DFT results

MACE-MPA-0 (machine-learned potential) run on Mg4GeSiO8 (space group P3m1) finished: bulk modulus K = 107 GPa
MACE-MPA-0 (machine-learned potential) run on Ga2Al3Sb4As (space group Imm2) finished: bulk modulus K = 54 GPa
DFT-PBE run on yttrium hexaboride (space group Pm-3m) finished: bulk modulus K = 173 GPa [experimental value: bulk modulus = 165.9 GPa (cubic CaB6-type, 300 K, synchrotron X-ray diffraction in diamond anvil cell)]
PET-OMAD-S+D3(BJ) (machine-learned potential) run on BaAg2S2 (space group P-3m1) finished: bulk modulus K = 67 GPa
AM05 run on cubic zirconium mononitride finished: bulk modulus K = 269 GPa [experimental value: bulk modulus = 248 GPa]
GFN1-xTB (tight binding) run on Ge5Si7 (space group P3m1) finished: bulk modulus K = 78 GPa
LDA+SOC run on Al2AsSb (space group P3m1) finished: bulk modulus K = 64 GPa
DFT-PBEsol run on BaSrHfTiO6 (space group Pmm2) finished: bulk modulus K = 152 GPa
Stillinger-Weber (force field) run on Zn6S2Se3Te (space group P3m1) finished: bulk modulus K = 87 GPa
MACE-MPA-0 (machine-learned potential) run on HfTi2N2O (space group I4mm) finished: bulk modulus K = 252 GPa
SevenNet-0 (machine-learned potential) run on MoHfCN (space group I-4m2) finished: bulk modulus K = 259 GPa
r²SCAN+rVV10 run on TiSnSe4 (space group P3m1) finished: bulk modulus K = 35 GPa
PET-MAD-S 1.6 (machine-learned potential) run on In3P2As (space group Pmn21) finished: bulk modulus K = 62 GPa
DFT-r2SCAN run on face-centered cubic cobalt finished: bulk modulus K = 208 GPa [experimental value: bulk modulus = 182 GPa (300 K)]
SevenNet-0 (machine-learned potential) run on BAlAsSb (space group Pm) finished: bulk modulus K = 69 GPa
DFT (LDA) run on 3C-elemental silver finished: bulk modulus K = 140 GPa [experimental value: bulk modulus = 100 GPa (approximate value)]
DFT-r2SCAN run on cubic boron arsenide finished: bulk modulus K = 143 GPa [experimental value: bulk modulus = 148 GPa (cubic)]
DFT-PBEsol run on YS (space group Fm-3m), on the lattice of LaS finished: bulk modulus K = 40 GPa [experimental value: YS (Fm-3m): bulk modulus = 93 GPa (powder, high-pressure energy-dispersive XRD)]
SevenNet-l3i5 (machine-learned potential) run on HfCrSb2 (space group P-3m1) (remark: not the ground state) finished: bulk modulus K = 63 GPa
MACE-MPA-0 (machine-learned potential) run on Ta2Mo2Ge3Si5 (space group Amm2) finished: bulk modulus K = 195 GPa
PET-MAD-S 1.6 (machine-learned potential) run on WReS6 (space group P4/mmm) finished: bulk modulus K = 135 GPa
SevenNet-l3i5 (machine-learned potential) run on BiBa2NbO6 (space group P4/mmm) finished: bulk modulus K = 106 GPa
rigid-ion Morse (force field) run on SnSiO4 (space group R-3m) finished: bulk modulus K = 98 GPa
GFN1-xTB (tight binding) run on Al3PAs2 (space group Cm) finished: bulk modulus K = 69 GPa
PBE+D3(BJ) run on InGaSe2 (space group P-6m2), on the lattice of InGaS2 finished: bulk modulus K = 57 GPa
MACE-MPA-0 (machine-learned potential) run on ZrTi7N8 (space group P2/m) finished: bulk modulus K = 248 GPa
GFN1-xTB (tight binding) run on SiGe (space group P-3m1) finished: bulk modulus K = 78 GPa
MACE-MPA-0 (machine-learned potential) run on Hf2Zr3N5 (space group I4/mmm) finished: bulk modulus K = 262 GPa
DFT-r2SCAN run on zinc-blende cadmium selenide, on the lattice of HgSe finished: bulk modulus K = 46 GPa [experimental value: unstrained CdSe (P63mc): bulk modulus = 54 GPa (polycrystal, 298 K)]
SevenNet-0 (machine-learned potential) run on perovskite potassium nickel trifluoride finished: bulk modulus K = 70 GPa [experimental value: bulk modulus = 83.41 GPa (perovskite, 298 K, isothermal, ultrasonic pulse)]
PET-OMat-S (machine-learned potential) run on Zr2Si3C5 (space group P3m1) finished: bulk modulus K = 163 GPa
r²SCAN+rVV10 run on HfTiS4 (space group P-3m1) finished: bulk modulus K = 40 GPa